Calculated properties

compound; space group; system; method; remark; result; experimental value
SrRhO6I; P312; -; rMGGAC; doubtful; me* 0.87 m0; -
D022 VPd3; I4/mmm; -; r2SCAN; -; magnetic moment per atom 0.31 Bohr magnetons per atom; -
VZr2S3Se3; P3m1; -; rVV10; -; "density 4.558 g/cc; average nearest-neighbor distance 2.587 Å; unit cell dimension a 3.657 Å; c-axis lattice parameter 17.82 Å; ⟨d⟩ from the Zr site to its 6 NNs 2.608 Å"; -
Ca6PdSb2Au3; Immm; -; PBEsol; -; K0 49 GPa; -
Cd-Fe-Sn compound CdFeSn; P4/nmm; -; r2SCAN+rVV10; -; "density 8.015 g/cc; average nearest-neighbor distance 2.769 Å; unit cell dimension a 4.312 Å; c-axis lattice parameter 6.395 Å; ⟨d⟩ from the Fe site to its 12 NNs 2.876 Å"; -
BI3; P6_3/m; under an applied pressure of 6 GPa; HSE06+D3; -; volume 28.5 Å³ per atom; BI3 (P63/m) at ambient pressure: volume 38.96 Å³/atom (diffraction)
CaC6 (calcium carbide); R-3m; -; PBEsol; -; volume 10.3 Å³ per atom; -
Zr-Ti-Cu compound Zr2TiCu; P4/mmm; +3% biaxial strain parallel to (100); PBEsol; without LO-TO splitting; ω_max(Γ) 216 cm-1; -
BSCl; P21/m; -; rev-vdW-DF2; without LO-TO splitting; ω_max(Γ) 916 cm-1; -
MoNiAl2; Fm-3m; +2% biaxial strain in the (001) plane; EAM (force field); without LO-TO splitting; ω_max(Γ) 260 cm-1; -
RbCdBiBr3Cl3; P1; -; rev-vdW-DF2; doubtful; harmonic mean of the directional hole effective masses 3.545 m0; -
V2AlC MAX phase; -; uniaxial strain ε = +3% along [1-100]; r2SCAN; -; lowest zone-centre optic mode frequency (negative when imaginary) 110.8 cm-1; -
RaSnCl6 (radium tin chloride); R-3; -; PET-MAD-S 1.6 (machine-learned potential); -; "arithmetic mean of the Voigt and Reuss shear moduli 10.71 GPa; Young's modulus E in the Hill approximation 27.23 GPa; single-crystal elastic constant C11 26.03 GPa; single-crystal elastic constant C12 8.45 GPa; single-crystal elastic constant C13 17.31 GPa; single-crystal elastic constant C33 64.48 GPa"; -
V2RhC (vanadium rhodium carbide); P6_3/mmc; -; PBEsol; -; ρ(300 K) 21.6 micro-ohm cm; -
AuGaSe2 (gold gallium selenide); I-42d; -; HSE06; -; volume 24.6 Å³ per atom; -
PbTi2SnO6; Amm2; -; PBEsol; -; volume 13.1 Å³ per atom; -
Mg-Au-Zn compound Mg2AuZn3; R-3m; -; HSE06; -; electronic DOS in a window of about ±0.2 eV centered on the Fermi energy 0.193 states/eV per atom; -
Y2NiZnSi2; Pmm2; -; PET-OMat-S (machine-learned potential); without LO-TO splitting; ω_max(Γ) 360 cm-1; -
Na3BiS4 (sodium bismuth sulfide); I-43m; -; PBEsol; -; formation enthalpy -0.64 eV/atom; -
Ti2TaB6 (titanium tantalum boride); P6/mmm; -; PBEsol; -; formation enthalpy -1.03 eV/atom; -
Ga6P2As3Sb; P-4m2; +3% biaxial strain in the (001) plane, other dimensions held; LAK; -; calculated smallest direct gap 0.880 eV; -
PdSi; Pm-3m; -; LDA; without LO-TO splitting; ω_max(Γ) 164 cm-1; -
Cu3TaSe2Te2; Cmm2; -; HSE06; -; calculated smallest direct gap 2.455 eV; -
Zr2C; P-31m; -; PBEsol; -; volume 16.5 Å³ per atom; -
Sr2TiO4 (strontium titanium oxide); Pbam; in the Sr2HfO4 lattice; LDA; -; calculated smallest direct gap 2.535 eV; -
rutile SnO2; -; uniaxial strain ε = +0.8% along [110]; HISS; -; lowest zone-centre optic mode frequency (negative when imaginary) 143.6 cm-1; -
CdSiN2; I-42d; +2.4% biaxial strain in the (001) plane; r2SCAN; -; volume 11.9 Å³ per atom; -
La2AsTe; R-3m; -; PBEsol; -; "single-crystal elastic constant C13 52.48 GPa; single-crystal elastic constant C33 94.18 GPa; single-crystal elastic constant C44 55.44 GPa; ν (Hill average) 0.272; longitudinal acoustic velocity (polycrystalline average) 4.170 km/s; vt (polycrystal) 2.333 km/s"; -
SrMgO4 (strontium magnesium oxide); C2; -; PBEsol; -; formation enthalpy -1.73 eV/atom; -
Cs4PdPtH4 (cesium palladium platinum hydride); Cmmm; -; r2SCAN; -; "unit cell dimension a 6.332 Å; b lattice parameter 13.31 Å; c-axis lattice parameter 6.333 Å; density 5.210 g/cc; average nearest-neighbor distance 2.269 Å"; -
H2Ba2SOI2; Cm; in the H2Pb2SOI2 lattice; rVV10; without LO-TO splitting; ω_max(Γ) 3603 cm-1; -
MgYSn2; P4/mmm; -; HSEsol; -; "arithmetic mean of the Voigt and Reuss shear moduli 25.89 GPa; Young's modulus E in the Hill approximation 68.42 GPa; single-crystal elastic constant C11 81.11 GPa; single-crystal elastic constant C12 55.91 GPa; single-crystal elastic constant C13 45.96 GPa; single-crystal elastic constant C33 121.8 GPa"; -